Calculated properties

formula  symmetry  system  functional  result  observed
hexagonal Gd2O2S  -  (11-20) in-plane biaxial strain of +2.25%  GGA-PBEsol  a-axis lattice constant 3.868 angstrom; lattice parameter c 6.744 angstrom; ρ 7.344 g/cm^3; ⟨dNN⟩ 2.406 angstrom; minimum distance from Gd to its nearest neighbors 2.283 angstrom; distance from gadolinium to the furthest atom in its first coordination sphere 2.334 angstrom  unstrained Gd2O2S (P-3m1): density = 7.3 g/cm³ (Tb-activated phosphor); unstrained Gd2O2S (hexagonal La2O3 type, P-3m1): a = 3.851, c = 6.667 Å
Mg3Se2Te  Immm, no. 71  (010) in-plane biaxial strain of +1%  HSE06  a-axis lattice constant 4.004 angstrom; cell parameter along the b axis 5.603 angstrom; lattice parameter c 12.05 angstrom; ρ 4.404 g/cm^3; ⟨dNN⟩ 2.744 angstrom; minimum distance from Se to its nearest neighbors 2.715 angstrom  -
Al2As2In2NP  Pmm2, no. 25  -  r²SCAN  a-axis lattice constant 3.823 angstrom; cell parameter along the b axis 7.998 angstrom; lattice parameter c 5.498 angstrom; ρ 4.726 g/cm^3; ⟨dNN⟩ 2.270 angstrom  -
AlFe6Ge  P4/mmm, no. 123  -  r²SCAN  a-axis lattice constant 3.649 angstrom; lattice parameter c 7.301 angstrom; ρ 7.424 g/cm^3; ⟨dNN⟩ 2.580 angstrom  -
β-GeS2  P21/c, no. 14  -  r2SCAN+rVV10  a-axis lattice constant 6.725 angstrom; cell parameter along the b axis 16.11 angstrom; lattice parameter c 11.44 angstrom; ρ 2.930 g/cm^3; ⟨dNN⟩ 2.220 angstrom; β angle of the conventional unit cell 90.78 degrees  a = 6.695, b = 16.037, c = 11.423 Å (monoclinic layered, single crystal, 300 K, single-crystal X-ray diffraction, on the paper's own axes), density = 2.935 g/cm³ (α (high-temperature form))
Y2Zn17  R-3m, no. 166  -  r²SCAN  a-axis lattice constant 8.867 angstrom; lattice parameter c 12.95 angstrom; ρ 7.284 g/cm^3; ⟨dNN⟩ 2.593 angstrom; minimum distance from Zn to its nearest neighbors 2.522 angstrom; distance from zinc to the furthest atom in its first coordination sphere 3.140 angstrom  a = 8.971, c = 13.139 Å (single crystal, single-crystal diffraction)
Co2Ni2SiSn  Pmc21, no. 26  -  GGA-PBEsol  a-axis lattice constant 3.789 angstrom; cell parameter along the b axis 7.387 angstrom; lattice parameter c 5.118 angstrom; ρ 8.857 g/cm^3; ⟨dNN⟩ 2.351 angstrom  -
MoO4Sr  I41/amd, no. 141  -  HSE06  a-axis lattice constant 7.698 angstrom; lattice parameter c 6.846 angstrom; ρ 4.053 g/cm^3; ⟨dNN⟩ 1.888 angstrom  MoO4Sr (scheelite, I41/a): density = 4.662 g/cm³